Computed values

Calculations on triclinic Y4Ta12O35S in No. 1 with r²SCANh yield a theoretical E_g of 3.2 eV.
With hybrid DFT (HSE06), we obtain for orthorhombic LiAl7O2N6 in No. 26 a theoretical E_g of 5.5 eV.
Calculations on Cs3Rb2C6 in C2221 with r²SCAN+rVV10 yield a theoretical E_g of 0.0 eV.
Calculations on K3Sc4Te8 in C2/m with r²SCAN+rVV10 yield a theoretical E_g of 0.0 eV.
Calculations on tetragonal Li2BeSiSe4 in No. 82 with DFT (r2SCAN) yield a theoretical E_g of 3.1 eV.
With G0W0 with spin-orbit coupling, we obtain for triclinic SiAsS in No. 2 a theoretical E_g of 2.4 eV.
Calculations on orthorhombic NbCoSi2 in No. 55 with DFT (r2SCAN) yield a theoretical E_g of 0.0 eV.
With DFT (r2SCAN), we obtain for Sm4Re3Al5 in P21 (remark: 4f levels left out) a theoretical E_g of 0.0 eV.
Calculations on tetragonal Hf3ZrSi4O16 in No. 115 with hybrid DFT (HSE06) yield a theoretical E_g of 6.6 eV.
Calculations on rhombohedral barium fluorosilicate in No. 166 with DD-r²SCANH with spin-orbit coupling yield a theoretical E_g of 13.9 eV.
Calculations on rhombohedral (H3O)NH4Ge2I6 in No. 146 with r²SCAN+rVV10 yield a theoretical E_g of 1.4 eV.
With G0W0 with spin-orbit coupling, we obtain for tetragonal bismuth(III) oxide in No. 129 a theoretical E_g of 1.0 eV. In the lab, Bi2O3 (α, monoclinic, P21/c) shows a band gap of 2.8 eV.
Calculations on orthorhombic Mg3CdS4 in No. 31 with hybrid DFT (HSE06) yield a theoretical E_g of 3.9 eV.
Calculations on tetragonal AcAl3Te6 in No. 130 with hybrid DFT (HSE06) yield a theoretical E_g of 2.1 eV.
Calculations on tetragonal La2Ir in No. 139 (ISPIN = 1) with r²SCAN+rVV10 yield a theoretical E_g of 0.0 eV.
With hybrid DFT (HSE06), we obtain for trigonal K3TaNb2O9 in No. 156 a theoretical E_g of 3.8 eV.
With GW (G0W0 from r²SCAN), we obtain for Li2ZnGeSe4 in I-4 (start: r²SCAN) a theoretical E_g of 3.5 eV. As measured, Li2ZnGeSe4 (monoclinic, Pc) has a band gap of 1.86 eV.
With DD-RSH-CAM, we obtain for dysprosium aluminum garnet (Dy3Al5O12) (remark: 4f levels left out) a theoretical E_g of 8.0 eV.
Calculations on rhombohedral Rb5Al13O22 in No. 146 with hybrid DFT (HSE06) yield a theoretical E_g of 4.7 eV.
With hybrid DFT (HSE06), we obtain for tetragonal Ba4TiBi4 in No. 137 a theoretical E_g of 1.0 eV.
Calculations on hexagonal CsSb4O6I in No. 191 with DFT (r2SCAN) yield a theoretical E_g of 2.9 eV.
Calculations on orthorhombic silver sulfide bromide in No. 63 with r²SCANh yield a theoretical E_g of 1.5 eV. As measured, Ag3SBr (cubic anti-perovskite, Pm-3m) has a band gap of 0.97 eV (film, photothermal deflection spectroscopy).
Calculations on monoclinic Cs3AlO3 in No. 12 with DFT (r2SCAN) yield a theoretical E_g of 3.2 eV.
Calculations on trigonal MgZnBeTe3 in No. 144 with hybrid DFT (HSE06) yield a theoretical E_g of 3.1 eV.
Calculations on tetragonal RbSn in No. 142 with hybrid DFT (HSE06) yield a theoretical E_g of 1.2 eV.
Calculations on monoclinic In16Ga15Si2P31 in No. 6 (ISPIN = 1) with r²SCANh yield a theoretical E_g of 0.7 eV.
Calculations on monoclinic ScIrO4 in No. 14 with hybrid DFT (HSE06) yield a theoretical E_g of 1.2 eV.
Calculations on monoclinic Lu2UTiO8 in No. 5 with hybrid DFT (HSE06) yield a theoretical E_g of 3.7 eV.
With hybrid DFT (HSE06), we obtain for Gd3NiAlO7 in P63 a theoretical E_g of 5.0 eV.
With DFT (r2SCAN), we obtain for Cs4Cd6S9 in P1 a theoretical E_g of 2.2 eV.
Calculations on rhombohedral CdGe3Se4 in No. 160 with hybrid DFT (HSE06) yield a theoretical E_g of 0.0 eV.
With evGW0, we obtain for monoclinic SnAs2O7 in No. 4 a theoretical E_g of 6.2 eV.